{"compound": "BaTiO3", "space_group": "C2", "method": "G₀W₀@r2SCAN", "least direct gap by G0W0 from r2SCAN [eV]": 3.92, "excess of the least direct gap over the band gap by G0W0 from r2SCAN [eV]": 0.00, "measured": "BaTiO3 (tetragonal, P4mm): smallest direct gap = 3.05 eV (single crystal, 298 K, from k^2 extrapolation, optical absorption edge)"}
{"compound": "PbTeS3", "space_group": "Pnma", "system": "start: r²SCAN", "method": "G₀W₀@r2SCAN", "least direct gap by G0W0 from r2SCAN [eV]": 1.04, "excess of the least direct gap over the band gap by G0W0 from r2SCAN [eV]": 0.07}
{"compound": "Rb2Sr(O2)2", "space_group": "I-42d", "system": "start: r²SCAN", "method": "G₀W₀@r2SCAN", "least direct gap by G0W0 from r2SCAN [eV]": 5.49, "excess of the least direct gap over the band gap by G0W0 from r2SCAN [eV]": 0.21}
{"compound": "palmierite-type Ba3Nb2O8", "system": "start: r²SCAN", "method": "G₀W₀@r2SCAN", "least direct gap by G0W0 from r2SCAN [eV]": 6.71, "excess of the least direct gap over the band gap by G0W0 from r2SCAN [eV]": 0.09}
{"compound": "La2SnS5", "space_group": "Pbam", "method": "G₀W₀@r2SCAN", "least direct gap by G0W0 from r2SCAN [eV]": 0.86, "excess of the least direct gap over the band gap by G0W0 from r2SCAN [eV]": 0.15}
{"compound": "antiperovskite Mg3SbN", "system": "start: r²SCAN", "method": "G₀W₀@r2SCAN", "least direct gap by G0W0 from r2SCAN [eV]": 1.85, "excess of the least direct gap over the band gap by G0W0 from r2SCAN [eV]": 0.12, "measured": "Mg3SbN (Pm-3m): smallest direct gap = 1.3 eV (film, 295 K, optical absorption onset)"}
{"compound": "BeBrF", "space_group": "P21/c", "system": "start: r²SCAN", "method": "G₀W₀@r2SCAN", "least direct gap by G0W0 from r2SCAN [eV]": 9.00, "excess of the least direct gap over the band gap by G0W0 from r2SCAN [eV]": 0.00}
{"compound": "RbSbF6", "space_group": "R-3", "method": "G₀W₀@r2SCAN", "least direct gap by G0W0 from r2SCAN [eV]": 10.55, "excess of the least direct gap over the band gap by G0W0 from r2SCAN [eV]": 0.09}
{"compound": "CdS2O7", "space_group": "P21/c", "system": "start: r²SCAN", "method": "G₀W₀@r2SCAN", "least direct gap by G0W0 from r2SCAN [eV]": 7.92, "excess of the least direct gap over the band gap by G0W0 from r2SCAN [eV]": 0.00}
{"compound": "CaGeSe2", "space_group": "R-3m", "method": "G₀W₀@r2SCAN", "least direct gap by G0W0 from r2SCAN [eV]": 2.16, "excess of the least direct gap over the band gap by G0W0 from r2SCAN [eV]": 0.00}
{"compound": "Cs2KP", "space_group": "P63/mmc", "method": "G₀W₀@r2SCAN", "least direct gap by G0W0 from r2SCAN [eV]": 1.02, "excess of the least direct gap over the band gap by G0W0 from r2SCAN [eV]": 0.18}
{"compound": "Sr4N2BrF", "space_group": "R-3m", "method": "G₀W₀@r2SCAN", "least direct gap by G0W0 from r2SCAN [eV]": 3.11, "excess of the least direct gap over the band gap by G0W0 from r2SCAN [eV]": 0.11}
{"compound": "Rb2AgAuBr6", "space_group": "I4/mmm", "system": "start: r²SCAN", "method": "G₀W₀@r2SCAN", "least direct gap by G0W0 from r2SCAN [eV]": 0.66, "excess of the least direct gap over the band gap by G0W0 from r2SCAN [eV]": 0.10}
{"compound": "Li2HfN2", "space_group": "P-3m1", "system": "start: r²SCAN", "method": "G₀W₀@r2SCAN", "least direct gap by G0W0 from r2SCAN [eV]": 4.04, "excess of the least direct gap over the band gap by G0W0 from r2SCAN [eV]": 0.88}
{"compound": "SnBrF", "space_group": "Cmce", "method": "G₀W₀@r2SCAN", "least direct gap by G0W0 from r2SCAN [eV]": 4.64, "excess of the least direct gap over the band gap by G0W0 from r2SCAN [eV]": 0.31}
{"compound": "KBePO4", "space_group": "Pna21", "method": "G₀W₀@r2SCAN", "least direct gap by G0W0 from r2SCAN [eV]": 8.89, "excess of the least direct gap over the band gap by G0W0 from r2SCAN [eV]": 0.00}